compound & symmetry & case & experimental value & functional & remark & result \\
\hline
RuPt3 & Pm-3m & - & - & GGA-PBEsol & - & c$_{44}$ 150.8 GPa; Hill-averaged Poisson ratio 0.323; longitudinal wave velocity of the polycrystalline aggregate 4.880 km/s; polycrystalline shear wave velocity 2.494 km/s; Debye temperature Θ$_{D}$ from the average sound velocity 340.5 K \\
Fe1 Sn4 & P4/mcc & +0.5% (001) biaxial strain & - & PBEsol+DMFT & - & largest paramagnetic-state d-shell local moment at long times 0.464 Bohr magnetons; largest instantaneous d-shell moment m$_{inst}$ 1.770 Bohr magnetons; m*/m$_{band}$ 1.441 \\
Mg1 Si1 Zn1 & P6$_{3}$/mmc & - & - & GGA-PBEsol & - & V/N 17.5 A^3/atom \\
Au1 F4 K1 & P4/mmm & - & - & GGA-PBEsol & - & formation enthalpy -1.52 eV atom⁻¹ \\
Cu1 Nb1 O3 & P2$_{1}$/c & -1% (001) biaxial strain & unstrained Cu1 Nb1 O3 (C2/m): smallest direct gap = 2.09 eV (powder, diffuse reflectance) & r2SCAN meta-GGA & - & calculated lowest direct bandgap 0.906 eV \\
Cd1 Cu2 Ge3 Sr2 & Amm2 & - & - & OFR2 & - & DOS near E$_{F}$ (about ±0.2 eV) 0.492 states/eV per atom \\
C$_{20}$H$_{13}$Br$_{2}$P & P-1 & - & - & optB86b-vdW & - & calculated band-gap energy 2.90 eV \\
O3 Sr1 Ti1 & R-3c & - & O3 Sr1 Ti1 (cubic perovskite, Pm-3m): smallest direct gap = 3.75 eV & HISS & doubtful & calculated lowest direct bandgap 4.126 eV \\
Cr1 N4 Ru1 V2 & P3m1 & - & - & GGA-PBEsol & - & V/N 8.5 A^3/atom \\
K1 Nb1 Se2 & P6$_{3}$/mmc & - & - & DFT-LDA & - & compression modulus 70 GPa \\
Ca1 Cl6 Sn1 & P312 & - & - & GGA-PBEsol & doubtful & effective mass of electrons 0.58 m₀ \\
La2Y3LuO9 & P3m1 & -3.6% uniaxial strain along [0001], other dimensions held & - & HSE06@PBE & - & calculated lowest direct bandgap 5.630 eV \\
C1 S2 & Pbcn & at p = 1.5 GPa & - & rVV10 & - & relative enthalpy ΔH vs. the P42/mnm polymorph -11.25 meV per atom \\
Bi1 Na2 Rb1 & Fm-3m & - & - & HSE06 hybrid DFT & doubtful: it includes the strain energy of another functional's geometry & formation enthalpy -0.43 eV atom⁻¹ \\
tetragonal LaVO$_{4}$ & I4$_{1}$/amd & uniaxially strained by -1% along [100] & - & r2SCAN meta-GGA & - & calculated lowest direct bandgap 3.433 eV \\
Re4 Ti5 W1 & P4/mmm & at p = 4 GPa & - & r²SCAN+SOC & - & DOS near E$_{F}$ (about ±0.2 eV) 0.959 states/eV per atom \\
MnAu5 & Cmmm & - & - & MACE-MPA-0 (machine-learned potential) & - & polycrystalline shear modulus in the Voigt-Reuss-Hill approximation 23.98 GPa; Hill-averaged Young's modulus 67.64 GPa; Hill-averaged Poisson ratio 0.410; longitudinal wave velocity of the polycrystalline aggregate 3.111 km/s; polycrystalline shear wave velocity 1.215 km/s; Debye temperature Θ$_{D}$ from the average sound velocity 157.3 K \\
ordered Zn$_{0.5}$Cd$_{0.5}$SnO$_{3}$ & R3 & - & - & GGA-PBEsol & - & effective mass of electrons 0.16 m₀ \\
C$_{3}$H$_{3}$BrN$_{2}$Se$_{3}$ & P2$_{1}$/m & - & - & MACE-MPA-0+D3(BJ) (machine-learned potential) & doubtful: it relaxed to a cell whose proportions differ from the given one's by over 8% & compression modulus 13 GPa \\
Fe5 Ga1 & P4/mmm & - & - & GGA-PBEsol & - & D$_{calc}$ 8.591 g cm⁻³ \\
In3GaSe4 & P3m1 & -2.4% uniaxial strain along [11-20] & - & PET-OMat-S+D3(BJ) (machine-learned potential) & - & V/N 27.7 A^3/atom \\
Al2 Zr3 & P4/mbm & at p = 10 GPa & - & DFT-LDA & - & DOS near E$_{F}$ (about ±0.2 eV) 0.883 states/eV per atom \\
In2SnTe & I-42d & - & - & GGA-PBEsol & without LO-TO splitting & ω$_{max}$(Γ) 191 1/cm \\
LuAsO3 & R3m & - & - & optB88-vdW & doubtful & hole effective mass (harmonic mean over directions) 2.667 m₀ \\
Cd6 F1 N1 Si2 & Fm-3m & fixed Ca$_{6}$Si$_{2}$NF cell & - & PBEsol+U & - & DOS near E$_{F}$ (about ±0.2 eV) 0.440 states/eV per atom \\
TiPtAl2 & P4/mmm & - & - & r2SCAN meta-GGA & - & formation enthalpy -0.77 eV atom⁻¹ \\
BaTi2O5 & C2/m & at 4 GPa & BaTi2O5 (monoclinic, C2) at ambient pressure: density = 5.2 g/cm³ (single crystal) & r2SCAN meta-GGA & - & length of lattice vector a 16.85 angstrom; length of lattice vector b 3.877 angstrom; length of lattice vector c 9.358 angstrom; D$_{calc}$ 5.240 g cm⁻³; average nearest-neighbour interatomic distance 1.969 angstrom; shortest O–X distance (X in the first shell) 1.726 angstrom \\
As1 H1 Na1 Sc1 & P6$_{3}$mc & fixed NaAlAsH cell & - & HSE06 hybrid DFT & - & calculated lowest direct bandgap 2.470 eV \\
As2 S3 & Pnma & fixed As$_{2}$Se$_{3}$ cell & unstrained As2 S3 (phase not stated): smallest direct gap = 2.8 eV (single crystal, absorption) & LDA (VWN) & - & calculated lowest direct bandgap 0.778 eV \\
Mn3Pt & Pm-3m & spins 120° order & Mn3Pt (Pm-3m): ordered moment = 3 μB (for Mn, give or take 0.3, at 77 K, by neutron diffraction, on a powder) & DFT-LDA & - & DOS near E$_{F}$ (about ±0.2 eV) 0.557 states/eV per atom; average electron speed at the Fermi level 3.267 10⁵ m/s; largest atomic spin magnetic moment 2.266 Bohr magnetons \\
Se1 Ti2 & P6$_{3}$/mmc & fixed Hf$_{2}$Se cell & - & HSEsol & - & DOS near E$_{F}$ (about ±0.2 eV) 0.554 states/eV per atom \\
Al2 Cu3 Hf2 Rh1 & P3m1 & - & - & HSE06 hybrid DFT & - & V/N 15.6 A^3/atom \\